Calculated properties

Cu2O(SO4) [C2/m] was studied in rVV10, where its spin moment of Cu equals 0.52 μB. When it is measured, the ordered moment is 0.86 μB (monoclinic dolerophanite, for Cu, 1.5 K, neutron powder diffraction).